How well do first-principles methods describe double perovskite NaLa2OsO6?

Volume
- calculated, HSE06 hybrid DFT: 13.45 Å³/atom
- calculated, r2SCAN meta-GGA: 13.46 Å³/atom
- calculated, DFT (PBE): 13.82 Å³/atom
- expt.: 13.38 Å³/atom (294 K, diffraction)

Curie-Weiss temperature
- calculated, r2SCAN meta-GGA: -67 K
- expt.: -74 K (from the magnetic susceptibility)